Mo5 V1 [No. 65] by PET-OMat-S (machine-learned potential) -> average volume per atom 15.4 Å³/atom
C₂H₁₀N₂O₅ [No. 18], +1.6% biaxial strain in the (100) plane by rVV10 -> average volume per atom 8.2 Å³/atom [observed: unstrained C2H10N2O5 (P21212): volume 8.30 Å³/atom (diffraction)]
CTe₂ (carbon ditelluride) [No. 136] by optB86b-vdW -> average volume per atom 34.8 Å³/atom
Bi1 S4 Sb1 [No. 2] by HSE06+D3 -> average volume per atom 24.2 Å³/atom